Calculated properties

## antifluorite Mg2Sn (space group Fm-3m)
SCAN results
stiffness matrix element C33: 88.3 GPa
stiffness matrix element C44: 39.8 GPa
stiffness matrix element C66: 39.8 GPa
experimental value: C44 = 36.6 GPa (300 K)

## Be2C (space group Fm-3m)
HSE06 results
stiffness matrix element C33: 613 GPa
stiffness matrix element C44: 219 GPa
stiffness matrix element C66: 219 GPa

## spinel NiCr2O4 (space group Fd-3m)
PBE results
stiffness matrix element C33: 200 GPa
stiffness matrix element C44: 61.0 GPa
stiffness matrix element C66: 61.0 GPa
experimental value: C44 = 83.5 GPa (spinel)

## Tl3AsSe3 (space group R3m)
PBE results
stiffness matrix element C33: 16.0 GPa
stiffness matrix element C44: 3.3 GPa
stiffness matrix element C66: 2.9 GPa
experimental value: C33 = 37.2 GPa (acoustic velocity), C44 = 8.15 GPa (acoustic velocity)

## bixbyite In2O3 (space group Ia-3)
LDA results
stiffness matrix element C33: 257 GPa
stiffness matrix element C44: 64.7 GPa
stiffness matrix element C66: 64.7 GPa

## hcp Ru (space group P63/mmc)
rVV10 results
stiffness matrix element C33: 608 GPa
stiffness matrix element C44: 176 GPa
stiffness matrix element C66: 183 GPa
experimental value: C33 = 640.5 GPa, C44 = 189.2 GPa (hexagonal, single crystal, 293 K, ultrasonic), C66 = 187.4 GPa (hexagonal, single crystal, 298 K)

## CsCl-type CsI
r2SCANh results
stiffness matrix element C33: 23.8 GPa
stiffness matrix element C44: 6.3 GPa
stiffness matrix element C66: 6.3 GPa
experimental value: C44 = 6.2 GPa (cesium chloride, single crystal)

## B2 CoAl (space group Pm-3m)
r2SCAN+D4 results
stiffness matrix element C33: 333 GPa
stiffness matrix element C44: 164 GPa
stiffness matrix element C66: 164 GPa

## V2AlC MAX phase
HSE06+D3 results
stiffness matrix element C33: 387 GPa
stiffness matrix element C44: 184 GPa
stiffness matrix element C66: 137 GPa

## gupeiite (Fe3Si)
BLYP results
stiffness matrix element C33: 248 GPa
stiffness matrix element C44: 110 GPa
stiffness matrix element C66: 110 GPa
experimental value: C44 = 135 GPa (single crystal, 293 K, ultrasonic)

## BaZnF4 (space group Cmc21)
MS2 results
stiffness matrix element C33: 76.6 GPa
stiffness matrix element C44: 18.4 GPa
stiffness matrix element C66: 28.6 GPa

## B1 HfC
PBE results
stiffness matrix element C33: 499 GPa
stiffness matrix element C44: 171 GPa
stiffness matrix element C66: 171 GPa
experimental value: C44 = 180 GPa (B1 NaCl, 298 K)